First-principles data

With DFT (PBEsol), we obtain for InGaP2 (Cmmm) (at 1.5 GPa) a volume of 23.4 Å³/atom.
With optB88-vdW, we obtain for Sn₄TiS₄Se₆ (P3m1) (+2.25% equibiaxial strain in (0001)) a volume of 25.2 Å³/atom.
Calculations on Ra₄SbP₃H₄ (R3m) with rMS-RPBEl yield a volume of 29.4 Å³/atom.
With r2SCAN meta-GGA, we obtain for FePt4 (C2/m) a volume of 14.8 Å³/atom.
Calculations on LaMoN3 (Pmc21) with r2SCANh yield a volume of 13.7 Å³/atom.
Calculations on MgPb₂SnSe₂S₂ (P2/m) with r2SCAN meta-GGA yield a volume of 25.4 Å³/atom.
Calculations on AgMg₂GaS₄ (I4̄2m) with r2SCAN meta-GGA yield a volume of 22.1 Å³/atom.
Calculations on ScSnIO6 (P312) (+2.4% biaxial strain in the (0001) plane) with PET-OMat-S (machine-learned potential) yield a volume of 15.1 Å³/atom.
Calculations on Sr₅MgS₆ (C2/m) (ε_[010] = +2.4%, uniaxial) with HSE06 hybrid DFT yield a volume of 26.1 Å³/atom.
With DFT (PBEsol), we obtain for Zn₅In₂S₈ (I4̄m2) a volume of 21.1 Å³/atom.
With DFT (PBEsol), we obtain for RbIrS₂ (R3m) a volume of 20.7 Å³/atom.
Calculations on ScInGa₂N₄ (P3m1) (P = 4.5 GPa) with BEEF-vdW yield a volume of 13.3 Å³/atom.
Calculations on CaMg₂Au₂ (I4/mmm) with PET-MAD-S 1.6 (machine-learned potential) yield a volume of 22.3 Å³/atom.
As measured, ZnO (P63mc) has a volume of 11.80 Å³/atom (diffraction). With rigid-ion Morse (force field), we obtain for zinc oxide (ZnO) (R3m) a volume of 11.6 Å³/atom.
Calculations on TiSnS₂Se₂ (P3̄m1) (P = 6 GPa) with r2SCAN+D3(BJ)+SOC yield a volume of 20.0 Å³/atom.
Calculations on YHfB₄ (Immm) with DFT (PBEsol) yield a volume of 10.7 Å³/atom.
Calculations on Co₂Ni₂GeSi (P4mm) with MACE-MPA-0 (machine-learned potential) yield a volume of 11.7 Å³/atom.
Calculations on ordered Zn₀.₅Hg₀.₅Te (Pmn2₁) (P = 1 GPa) with r2SCAN+SOC yield a volume of 31.0 Å³/atom.
Calculations on SnCN₂ (P6₃/mmc) with optB88-vdW yield a volume of 17.1 Å³/atom.
With HISS, we obtain for Ni₂SeO (Fmmm) a volume of 13.8 Å³/atom.
Calculations on ditungsten nitride (W₂N) (P6₃/mmc) with WC yield a volume of 12.1 Å³/atom.
With r2SCAN+rVV10, we obtain for YCu2Si2 (I4/mmm) a volume of 15.4 Å³/atom.
Calculations on Na₄Hg₄TeSe₃ (Cm) with DFT (PBEsol) yield a volume of 28.2 Å³/atom.
With DFT (PBEsol), we obtain for CsPbO₆I (P312) (P = 20 GPa) a volume of 14.0 Å³/atom.